Simulation summary

ordered Ge0.75Si0.25 [P3m1, #156], (0001) biaxial strain, ε = -1.5%
functional: PW91
volume: 22.3 Å³ per atom

Ge3SSeTe [Imm2]
functional: PET-OMat-S (machine-learned potential)
volume: 24.5 Å³ per atom

SnSi3C2Ge2 [P3m1]
functional: GGA-PBE
volume: 16.1 Å³ per atom

orthorhombic BaO3Pb, -1% strain applied along the [100] axis
functional: r²SCAN
volume: 15.8 Å³ per atom
experimental value: unstrained BaO3Pb (Imma): volume 15.44 Å³/atom (diffraction)

O3PbSn [P4mm, #99]
functional: PET-MAD-S 1.6 (machine-learned potential)
volume: 13.8 Å³ per atom
experimental value: O3PbSn (Fd-3m): volume 15.39 Å³/atom (diffraction)

ordered Sc0.5Al0.5N [P4/mmm, #123]
functional: GGA-PBE
volume: 10.2 Å³ per atom

GaIn2P3 [Imm2, #44]
functional: GGA-PBEsol
volume: 23.5 Å³ per atom

As2BiO10Ta [Pm, #6]
functional: MACE-MPA-0 (machine-learned potential)
volume: 13.6 Å³ per atom

Ga2Te5 [I4/m, #87]
functional: AM05
volume: 31.3 Å³ per atom

RuCu [P-6m2]
functional: GGA-PBE
volume: 13.1 Å³ per atom

F3RbSn [Pm-3m, #221]
functional: r²SCAN
volume: 20.6 Å³ per atom
experimental value: F3RbSn (P21/c): volume 20.64 Å³/atom (296 K, diffraction)

TiSSe [P-3m1]
functional: PBE+D3(BJ)
volume: 19.1 Å³ per atom

hexagonal GaP, -0.8% strain applied along the [0001] axis
functional: BLYP+D3
volume: 21.4 Å³ per atom
experimental value: unstrained GaP (F-43m): volume 20.24 Å³/atom (diffraction)

ordered SnS1.75Se0.25 [R3m, #160], +1.2% strain applied along the [11-20] axis
functional: GGA-PBEsol
volume: 23.7 Å³ per atom

SSbSe [C2/m, #12], at 1.5 GPa
functional: SevenNet-l3i5+D3(BJ) (machine-learned potential)
volume: 23.2 Å³ per atom

O4ScTa [P21, #4], (100) biaxial strain, ε = +1.5%
functional: SevenNet-0 (machine-learned potential)
volume: 11.4 Å³ per atom

C2SiZr [P-4m2, #115]
functional: GGA-PBE
volume: 13.5 Å³ per atom

Ge2SiC [P-4m2], -2% biaxial strain in the (100) plane
functional: optB86b-vdW
volume: 16.1 Å³ per atom

O5TaV [P21/m, #11], (001) biaxial strain, ε = +2.4%
functional: PET-MAD-S 1.6 (machine-learned potential)
volume: 13.2 Å³ per atom
experimental value: unstrained O5TaV (Pnma): volume 16.19 Å³/atom (diffraction)

LaO6RbSrTe [F-43m, #216], (111) biaxial strain, ε = -1.6%
functional: PET-OMAD-S (machine-learned potential)
remark: doubtful: the cells may differ in a second way, such as a distortion that only some of them made, so their differences needn't come from the stated change
volume: 16.6 Å³ per atom

NbWMo2 [Cmm2], -3% uniaxial strain along [100]
functional: GGA-PBE
volume: 16.1 Å³ per atom

N3NbTa2 [R32, #155], (10-10) biaxial strain, ε = -1.6%
functional: GGA-PBEsol
volume: 10.4 Å³ per atom

Pb3S6Sn2Zn [P4mm, #99], at 0.5 GPa
functional: r²SCAN
volume: 24.7 Å³ per atom

HfO8SiTi2 [Pm, #6], -1.5% strain applied along the [010] axis
functional: LDA
volume: 9.9 Å³ per atom